AuCu5Sn6 (C2/m), +2.25% shear strain between [001] and [010] by PBEsol (remark: doubtful) -> strain-induced change in total energy 0.712 meV atom⁻¹
Cs2I6Nb (Fm-3m), -2.4% biaxial strain in the (110) plane by PBEsol+DMFT -> largest lasting magnetic moment of any d shell in the paramagnetic regime 0.993 μ_B, max. instantaneous d moment 1.756 μ_B
PbTa8 (I4/mmm) by HSE06 -> D(E) averaged from about 0.2 eV below to about 0.2 eV above EF 0.779 states/eV per atom
AgCu4Ta (F-43m), on the lattice of TaRhCu4 by r2SCAN -> D(E) averaged from about 0.2 eV below to about 0.2 eV above EF 0.221 states/eV per atom, shear modulus (VRH average) 101.1 GPa, isotropic Young's modulus in the Voigt–Reuss–Hill (VRH) scheme 264.0 GPa, c11 339.2 GPa, c12 169.2 GPa, c44 113.6 GPa
ordered Hg0.125Cd0.875S0.75Se0.25 (P3m1) by Stillinger-Weber (force field) -> shear modulus (VRH average) 36.28 GPa, isotropic Young's modulus in the Voigt–Reuss–Hill (VRH) scheme 90.57 GPa, c11 110.5 GPa, c12 36.66 GPa, c13 32.49 GPa, c33 115.1 GPa
C2CuN3 (Cmcm), -1% uniaxial strain along [001] by HSE06+D3 -> lattice parameter along the a axis 3.611 Å, lattice constant b 6.310 Å, c 15.48 Å, mass per unit volume 2.441 g/cm3, mean nearest-neighbour distance 1.290 Å, distance from copper to the closest atom in its first coordination shell 1.808 Å; vs measured: C2CuN3 (Cmcm): a = 3.563, b = 6.111, c = 15.259 Å (293 K, powder X-ray diffraction, on the paper's own axes)
CdI2-type I2Mg by LDA -> computed Eg (direct) 3.591 eV
Ba2Fe3O9Sr (P-3m1), +2.25% shear strain between [11-20] and [1-100] by SevenNet-0 (machine-learned potential) -> strain-induced change in total energy 0.975 meV atom⁻¹, τ 1.148 GPa
PbNiC2O6 (R-3m), at 5 GPa by HSE06 -> ΔV/V0 -5.057 %
Au6BiNi (P4/mmm) by HSE03 -> K0 121 GPa
Ge2NpRh2 (I4/mmm), +4.5% uniaxial strain along [001], other dimensions held by PBEsol+SOC -> net magnetic moment μ 0.74 μ_B/atom
C6H6S6 (P21/c) by r²SCAN+D3(BJ) -> computed Eg 2.52 eV
CaAs (P-62m), -1% uniaxial strain along [0001] by PBEsol -> D(E) averaged from about 0.4 eV below to about 0.4 eV above EF 0.136 states/eV per atom, strain-induced change in total energy 0.694 meV atom⁻¹, uniaxial stress (+ tensile, − compressive) -0.928 GPa
CoPt5Zn4 (P4/mmm), +1% biaxial strain in the (001) plane, other dimensions held by SevenNet-0 (machine-learned potential) -> strain-induced change in total energy 3.481 meV atom⁻¹, mean in-plane stress σ∥ (positive = tensile) 3.723 GPa
CuO7P2Zn (C2/c) by r2SCAN -> net magnetic moment μ 0.09 μ_B/atom
CoMo3V4 (P4/mmm) by optB86b-vdW+SOC -> D(E) averaged from about 0.2 eV below to about 0.2 eV above EF 0.951 states/eV per atom, largest atomic spin magnetic moment 0.900 μ_B, maximum absolute local orbital moment 0.052 μ_B
In3BAs4 (Imm2) by r2SCAN -> volume 25.6 Å³/atom
Br4CaNa2 (I4/mmm) by rMS-RPBEl -> computed Eg 4.09 eV
CClN (I4mm), at 2 GPa by HSE06+D3 -> volume 20.1 Å³/atom; vs measured: CClN (Pmmn) at ambient pressure: volume 21.63 Å³/atom (diffraction)
HfO6TaZr (Cmcm) by r2SCAN -> D(E) averaged from about 0.4 eV below to about 0.4 eV above EF 0.540 states/eV per atom, energy relative to the I4mm ordering 9.048 meV atom⁻¹
BiIrTi6 (Pm-3), at 6 GPa by r2SCAN -> lattice parameter along the a axis 5.069 Å, mass per unit volume 8.779 g/cm3, mean nearest-neighbour distance 2.490 Å
LaGdNi4Ga2 (P-6m2) by PBEsol -> net magnetic moment μ 0.88 μ_B/atom
zinc-blende AlAs (F-43m) by r2SCAN -> hole effective mass (harmonic mean over directions) 0.266 mₑ
Co2Ga2Ge (P-3m1) by BLYP (remark: doubtful: it includes the strain energy of another functional's geometry) -> formation enthalpy -0.05 eV/atom
Co5Ni2Si2Ge2 (P3m1) by r2SCAN -> D(E) averaged from about 0.4 eV below to about 0.4 eV above EF 0.623 states/eV per atom, spin polarization near EF -25.45 %, largest atomic spin magnetic moment 1.555 μ_B
PdRh2 (P-3m1) by PBEsol -> lattice parameter along the a axis 2.694 Å, c 6.605 Å, mass per unit volume 12.49 g/cm3, mean nearest-neighbour distance 2.654 Å
ClISc (P1), -1.5% biaxial strain in the (001) plane by r²SCAN+D3(BJ) -> longest Cl bond length in the first coordination shell 2.756 Å, (001) out-of-plane strain 0.881 %
O3PbTi (Amm2) by r2SCAN -> mass per unit volume 8.004 g/cm3, mean nearest-neighbour distance 1.989 Å, lattice parameter along the a axis 3.907 Å, lattice constant b 5.621 Å, c 5.726 Å, average Pb-site bond length (first coordination sphere) 2.435 Å; vs measured: O3PbTi (P4mm): density 7.9 g/cm³ (single crystal)
CoFe3Nb2 (P63/mmc) by r2SCAN -> D(E) averaged from about 0.4 eV below to about 0.4 eV above EF 1.135 states/eV per atom, spin polarization near EF -3.50 %, largest atomic spin magnetic moment 2.037 μ_B
Mn2NbO8V (P2/m) by MACE-MPA-0 (machine-learned potential) -> volume 11.3 Å³/atom
CMo (P63/mmc) by MACE-MPA-0 (machine-learned potential) -> formation enthalpy 0.17 eV/atom; vs measured: CMo (phase not stated): formation enthalpy -2 kcal/mol (298 K)
Ni2Se4Si (Fd-3m) by PBEsol -> K0 92 GPa